First-principles data

orthorhombic BaCl2 (space group Pnma) | HSE06@PBE | computed maximum gap around the Fermi energy 6.445 eV | computed occupied-unoccupied gap 6.445 eV
As2Ge2Te5 (space group P-3m1) | rev-vdW-DF2 | computed maximum gap around the Fermi energy 0.306 eV | computed occupied-unoccupied gap 0.306 eV
AlInSb2 (space group P3m1), phosphorus substituting for antimony (site 3 of 6), site fraction 1/18 | HSE06@PBE | computed maximum gap around the Fermi energy 0.966 eV | computed occupied-unoccupied gap 0.966 eV
SSeZn2 (space group P-4m2), neutral selenium-on-sulfur antisite, -0.8% biaxial strain in the (001) plane, 32-atom supercell | LDA | computed maximum gap around the Fermi energy 1.628 eV | computed occupied-unoccupied gap 1.628 eV
CdHgMg2Te4 (space group Pm) | HSEsol | computed maximum gap around the Fermi energy 1.430 eV | computed occupied-unoccupied gap 1.430 eV
AsCd2P3 (space group C2) | PBEsol | computed maximum gap around the Fermi energy 0.602 eV | computed occupied-unoccupied gap 0.602 eV
Cu2In2S3Se (space group C2), Hg substituting for In, 25% Hg | r2SCAN | computed maximum gap around the Fermi energy 0.312 eV | computed occupied-unoccupied gap 0.000 eV [observed: CuInS1.5Se0.5 (alloy, I-42d): band gap = 1.3 eV (film, spray pyrolysis)]
KS2Y (space group R-3m), arsenic substituting for sulfur, with 7.14% arsenic | r2SCAN0 (remark: doubtful) | computed maximum gap around the Fermi energy 2.042 eV [observed: KS2Y (R-3m): band gap = 4.01 eV (doped, band edge in photoluminescence excitation)]
LuO7ScSi2 (space group C2) | HSE06 | computed maximum gap around the Fermi energy 6.606 eV | computed occupied-unoccupied gap 6.606 eV
Cd2SSe (space group P3m1), As substituting for Se, 1 in 9 | HSE06 | computed maximum gap around the Fermi energy 0.907 eV | highest spin moment of any atom 0.248 μ_B
SnPtS4 (space group P2/m) | HSE06 | computed maximum gap around the Fermi energy 1.346 eV | computed occupied-unoccupied gap 1.346 eV
CdSe2Zn (space group P-4m2), neutral selenium vacancy, +3% biaxial strain in the (001) plane, 32-atom supercell | HSE06@PBE | computed maximum gap around the Fermi energy 1.824 eV | computed occupied-unoccupied gap 1.824 eV [observed: undoped CdSe2Zn (alloy, F-43m): band gap = 2.1 eV (experimental value quoted from Adachi's 2009 compilation)]